Calculated properties

Ti5Fe4Au (space group No. 123) | optB86b-vdW (remark: doubtful: it includes the strain energy of another functional's geometry) | heat of formation: -0.5 eV per atom
C24H20Si (space group P-421c), +1% biaxial strain in the (110) plane, other dimensions held | r2SCAN50 | theoretical bandgap energy: 7.6 eV
γ′-trinickel aluminide, uniaxially strained by +1.6% along [111] | DFT (PBEsol) | theoretical bandgap energy: 0.0 eV [lab value: unstrained Ni3Al (Cu3Au type, Pm-3m): band gap 0 eV (a metal, no gap)]
Sc2HfZr2Co2 (space group P1), -1% uniaxial strain along [100] | PET-OMat-S (machine-learned potential) | total energy per atom referenced to zero strain: 0.551 meV per atom | uniaxial stress σ (positive in tension): -0.857 GPa
RbNaCu4Cl4I2 (space group No. 6) | HSE06 hybrid DFT | theoretical minimum direct band gap: 3.366 eV
TlRbLi2TeSe (space group No. 6), +3% (001) biaxial strain, out-of-plane dimension fixed | DFT (PBEsol) | electron effective mass: 0.40 m₀
K2Se5 (potassium pentaselenide) (space group No. 12) | HSE06 hybrid DFT | heat of formation: -0.6 eV per atom
AlNbO4 (aluminum niobate) (space group No. 18) | DFT (PBEsol) | static dielectric constant ε0: 47 [lab value: AlNbO4 (C2/m): static permittivity 12 (ceramic, at microwave frequency)]
Cu4O3 (space group No. 141), uniaxially strained by +1.5% along [100] | DFT (PBEsol) | electronic density of states near the Fermi level (within about 0.4 eV): 0.445 states/eV per atom | spin polarisation near the Fermi level: 3.36 % | maximum atom-resolved spin moment: 0.288 Bohr magnetons [lab value: unstrained Cu4O3 (I41/amd): ordered moment 0.46 μB (single crystal, for Cu, single-crystal neutron diffraction)]
K2InBiI6 (space group No. 146) | PET-OMAD-S (machine-learned potential) | heat of formation: -1.0 eV per atom
Mg4Co8Al3Si (space group No. 221) | HSE06 hybrid DFT (remark: doubtful) | electronic density of states near the Fermi level (within about 0.4 eV): 0.222 states/eV per atom
ReSTe (space group No. 216), uniaxially strained by +3% along [110], zero transverse strain | r2SCAN meta-GGA | total energy per atom referenced to zero strain: 8.361 meV per atom | uniaxial stress σ (positive in tension): 3.921 GPa
W3ZrS6Te2 (space group No. 44), uniaxially strained by +2% along [001], zero transverse strain | HSE06+D3(BJ) | electronic density of states near the Fermi level (within about 0.4 eV): 0.228 states/eV per atom | total energy per atom referenced to zero strain: 4.843 meV per atom | uniaxial stress σ (positive in tension): 3.930 GPa
Sr2Pt4AgBi3 (space group No. 115) | r2SCAN meta-GGA | volumetric mass density: 11.39 g/cm^3 | mean nearest-neighbour (NN) spacing: 2.882 Å | unit cell dimension a: 4.841 Å | c-axis length: 10.51 Å | average Bi-site bond length (first coordination sphere): 2.737 Å
chalcopyrite AgInS2 (space group I-42d) | CHGNet 0.3.0 (machine-learned potential) | mean atomic volume: 25 Å^3/atom [lab value: volume 24.16 Å³/atom (diffraction)]
K2ZrTaO6 (space group Fm-3m), +2.25% biaxial strain in the (001) plane | DFT (PBEsol) | mean atomic volume: 14 Å^3/atom